Calculations on TaMoCN (P3m1, No. 156) (ε_biax = -1% in the (0001) plane) with DFT (r2SCAN) yield a cell length a of 2.906 angstrom, a c of 23.10 angstrom, a crystallographic density Dx of 11.91 g/cm^3, a mean nearest-neighbor separation of 2.190 angstrom, a shortest N–neighbor distance in the first coordination shell of 2.162 angstrom and a longest N–X distance (X = first-shell neighbor) of 2.249 angstrom.
Calculations on C6H12Se2 (P-1, No. 2) (at p = 2 GPa) with HSE06+D3 yield a cell length a of 4.222 angstrom, a lattice parameter b of 9.169 angstrom, a c of 10.63 angstrom, a crystallographic density Dx of 2.179 g/cm^3, a mean nearest-neighbor separation of 1.183 angstrom and a shortest C–neighbor distance in the first coordination shell of 1.086 angstrom.
With DFT (r2SCAN), we obtain for Lu2Pt2O7 (Fd-3m) (-2.4% biaxial strain in the (111) plane) a cell length a of 10.02 angstrom, a crystallographic density Dx of 11.28 g/cm^3, a mean nearest-neighbor separation of 2.042 angstrom, a shortest O–neighbor distance in the first coordination shell of 1.993 angstrom, a longest O–X distance (X = first-shell neighbor) of 2.204 angstrom and a strain perpendicular to the (111) plane of 1.997 %.
Calculations on Cs2MoBr5I (I4mm, No. 107) (ε_biax = -2.25% in the (001) plane) with DFT-PBEsol yield a cell length a of 7.502 angstrom, a c of 10.82 angstrom, a crystallographic density Dx of 4.844 g/cm^3, a mean nearest-neighbor separation of 2.825 angstrom, a shortest Cs–neighbor distance in the first coordination shell of 3.751 angstrom and a longest Cs–X distance (X = first-shell neighbor) of 3.798 angstrom.
With DFT (r2SCAN), we obtain for Ti6TeS (Amm2) (Amm2 order with 0% unlike pairs) a cell length a of 8.057 angstrom, a lattice parameter b of 3.437 angstrom, a c of 9.692 angstrom, a crystallographic density Dx of 5.530 g/cm^3 and a mean nearest-neighbor separation of 2.581 angstrom.
Calculations on Sn3Si5C8 (P3m1, No. 156) (at p = 1 GPa) with r²SCAN+rVV10 yield a cell length a of 2.990 angstrom, a c of 26.80 angstrom, a crystallographic density Dx of 4.743 g/cm^3, a mean nearest-neighbor separation of 1.883 angstrom, a shortest Si–neighbor distance in the first coordination shell of 1.811 angstrom and a longest Si–X distance (X = first-shell neighbor) of 1.902 angstrom.
Calculations on Hf2N2O (C2/m, No. 12) (ε_biax = -2% in the (001) plane) with DFT (r2SCAN) yield a cell length a of 13.32 angstrom, a lattice parameter b of 3.174 angstrom, a c of 8.227 angstrom, a crystallographic density Dx of 11.65 g/cm^3, a mean nearest-neighbor separation of 2.099 angstrom and a shortest Hf–neighbor distance in the first coordination shell of 2.034 angstrom.
Calculations on defect chalcopyrite MnGa2Se4 (↑↑ spin arrangement) with DFT-PBEsol yield a cell length a of 5.592 angstrom, a c of 10.81 angstrom, a crystallographic density Dx of 5.013 g/cm^3 and a mean nearest-neighbor separation of 2.433 angstrom. In experiments on MnGa2Se4 (defect chalcopyrite, I-4), a = 5.677, c = 10.761 Å.
Calculations on Sn2H2Cl4 (P21/c, No. 14) with r²SCAN+rVV10 yield a cell length a of 7.532 angstrom, a lattice parameter b of 6.195 angstrom, a c of 8.804 angstrom, a crystallographic density Dx of 3.220 g/cm^3, a mean nearest-neighbor separation of 2.022 angstrom and a lattice angle β of the conventional cell of 106.8 deg.
With hybrid DFT (HSE06), we obtain for SrO2 (I4/mmm, No. 139) (at p = 12 GPa) a cell length a of 3.434 angstrom, a c of 6.392 angstrom, a crystallographic density Dx of 5.269 g/cm^3, a mean nearest-neighbor separation of 1.794 angstrom, a shortest O–neighbor distance in the first coordination shell of 1.458 angstrom and a longest O–X distance (X = first-shell neighbor) of 1.458 angstrom. When SrO2 (C11 type, I4/mmm) at ambient pressure is measured, a = 3.56, c = 6.56 Å. When SrO2 (tetragonal, I4/mmm) at ambient pressure is measured, the density is 4.71 g/cm³ (X-ray density).
Calculations on RuCoPbO6 (P312, No. 149) (-2.25% uniaxial deformation along [0001]) with DFT (r2SCAN) yield a cell length a of 5.057 angstrom, a c of 4.788 angstrom, a crystallographic density Dx of 7.253 g/cm^3, a mean nearest-neighbor separation of 1.925 angstrom, a shortest Ru–neighbor distance in the first coordination shell of 1.914 angstrom and a longest Ru–X distance (X = first-shell neighbor) of 1.914 angstrom.
Calculations on Mn3Pt7 (C2/m, No. 12) with DFT (r2SCAN) yield a cell length a of 14.21 angstrom, a lattice parameter b of 3.928 angstrom, a c of 5.509 angstrom, a crystallographic density Dx of 16.91 g/cm^3, a mean nearest-neighbor separation of 2.729 angstrom and a lattice angle β of the conventional cell of 102.2 deg.
With DFT (r2SCAN), we obtain for CoNiAs (P-62m) a cell length a of 6.031 angstrom, a c of 3.391 angstrom, a crystallographic density Dx of 8.982 g/cm^3, a mean nearest-neighbor separation of 2.301 angstrom and a d_min(Ni–any atom) of 2.261 angstrom.
With DFT-PBEsol, we obtain for Pt2PdNi4 (C2/m, No. 12) (without spin polarization) a cell length a of 10.91 angstrom, a lattice parameter b of 2.660 angstrom, a c of 6.338 angstrom, a crystallographic density Dx of 14.02 g/cm^3 and a mean nearest-neighbor separation of 2.499 angstrom.
With DFT (r2SCAN), we obtain for PbSi7C3Ge5 (R3m, No. 160) a cell length a of 3.704 angstrom, a c of 73.11 angstrom, a crystallographic density Dx of 4.606 g/cm^3, a mean nearest-neighbor separation of 2.143 angstrom, a shortest Si–neighbor distance in the first coordination shell of 1.867 angstrom and a longest Si–X distance (X = first-shell neighbor) of 2.380 angstrom.
Calculations on Ga3AlPAs3 (Pmm2, No. 25) (-1.5% uniaxial deformation along [100]) with hybrid DFT (HSE06) yield a cell length a of 3.915 angstrom, a lattice parameter b of 7.954 angstrom, a c of 5.658 angstrom, a crystallographic density Dx of 4.636 g/cm^3, a mean nearest-neighbor separation of 2.408 angstrom and a shortest Ga–neighbor distance in the first coordination shell of 2.381 angstrom.
Calculations on CdZn3O4 (R-3m) (+2% biaxial strain in the (0001) plane) with DFT (r2SCAN) yield a cell length a of 3.156 angstrom, a c of 30.13 angstrom, a crystallographic density Dx of 7.141 g/cm^3, a mean nearest-neighbor separation of 2.190 angstrom, a shortest Cd–neighbor distance in the first coordination shell of 2.340 angstrom and a longest Cd–X distance (X = first-shell neighbor) of 2.340 angstrom.
With DFT (r2SCAN), we obtain for Pu (Fddd) (+1.2% biaxial strain in the (010) plane) (remark: doubtful) a cell length a of 3.658 angstrom and a c of 6.945 angstrom.
Calculations on Cd2Ge3O8 (C2/m) (+1.2% uniaxial strain along [100]) with DFT (r2SCAN) yield a cell length a of 11.03 angstrom, a lattice parameter b of 5.853 angstrom, a c of 4.938 angstrom, a crystallographic density Dx of 6.333 g/cm^3, a mean nearest-neighbor separation of 1.938 angstrom and a shortest O–neighbor distance in the first coordination shell of 1.864 angstrom.
With hybrid DFT (HSE06), we obtain for CaCdPH (P63mc, No. 186) (ε_biax = +2% in the (0001) plane) a cell length a of 4.334 angstrom, a c of 9.652 angstrom, a crystallographic density Dx of 3.902 g/cm^3, a mean nearest-neighbor separation of 2.228 angstrom, a shortest P–neighbor distance in the first coordination shell of 2.611 angstrom and a longest P–X distance (X = first-shell neighbor) of 2.611 angstrom.
With DFT (r2SCAN), we obtain for Ag2In3Sn (C2/m, No. 12) a cell length a of 10.26 angstrom, a lattice parameter b of 4.477 angstrom, a c of 6.169 angstrom, a crystallographic density Dx of 8.235 g/cm^3, a mean nearest-neighbor separation of 3.009 angstrom and a lattice angle β of the conventional cell of 104.9 deg.
With r²SCAN+rVV10, we obtain for ZrTiSSe3 (Pm) (+0.5% uniaxial strain along [001]) a cell length a of 6.053 angstrom, a lattice parameter b of 3.639 angstrom, a c of 6.344 angstrom, a crystallographic density Dx of 4.849 g/cm^3, a mean nearest-neighbor separation of 2.532 angstrom and a shortest S–neighbor distance in the first coordination shell of 2.448 angstrom.
With r²SCAN+D3(BJ), we obtain for C8H8O2Te2 (P-1, No. 2) (at p = 6 GPa) a cell length a of 3.397 angstrom, a lattice parameter b of 5.470 angstrom, a c of 9.951 angstrom, a crystallographic density Dx of 3.570 g/cm^3, a mean nearest-neighbor separation of 1.243 angstrom and a shortest O–neighbor distance in the first coordination shell of 1.257 angstrom.
Calculations on Co2PtNi (Amm2, No. 38) (ε_biax = -3% in the (100) plane) with DFT-PBEsol yield a cell length a of 4.188 angstrom, a lattice parameter b of 4.993 angstrom, a c of 8.592 angstrom, a crystallographic density Dx of 13.74 g/cm^3, a mean nearest-neighbor separation of 2.429 angstrom and a shortest Ni–neighbor distance in the first coordination shell of 2.425 angstrom.